Computed values

DFT-PBEsol gives In4AlGaP2As4 (space group Cm) (-1.5% biaxial strain in the (001) plane) a volume of 24.9 Å³/atom.
BEEF-vdW gives hafnium tin platinum sulfide (HfSn2PtS8) (space group C2/m) (-3% biaxial strain in the (100) plane) a volume of 22.6 Å³/atom.
DFT-r2SCAN predicts that Ti2PtIrCu2Al2 (space group P-4m2) has a volume of 14.1 Å³/atom.
DFT-PBEsol gives stannite-type Ag2ZnSnS4 (+0.5% biaxial strain in the (001) plane) a volume of 22.3 Å³/atom.
DFT (LDA) gives intermetallic NiGaSn (space group F-43m) a volume of 16.5 Å³/atom.
PET-OMAD-S (machine-learned potential) predicts that BeCdSeTe (space group Pmm2) (+0.5% uniaxial strain along [001]) has a volume of 24.8 Å³/atom.
DFT (LDA) predicts that ordered Sn0.4Ge0.2Si0.4 (space group R-3m) (+0.8% biaxial strain in the (0001) plane) has a volume of 25.9 Å³/atom.
DFT-HSE06 predicts that Pb2CGe (space group P3m1) has a volume of 24.6 Å³/atom.
DFT (LDA) predicts that SnSb2Te4 (space group R-3m) has a volume of 30.8 Å³/atom. In the lab, SnSb2Te4 (R-3m) shows a volume of 31.94 Å³/atom (diffraction).
SevenNet-l3i5 (machine-learned potential) predicts that ordered BaO4I0.5Br1.5 (space group C2) has a volume of 22.7 Å³/atom.
AM05 gives VFe2Ni (space group P4/mmm) (at 2.5 GPa) (remark: doubtful) a volume of 10.7 Å³/atom.
DFT-HSE06 predicts that intermetallic LaAu2ZnSn (space group F222) has a volume of 22.6 Å³/atom.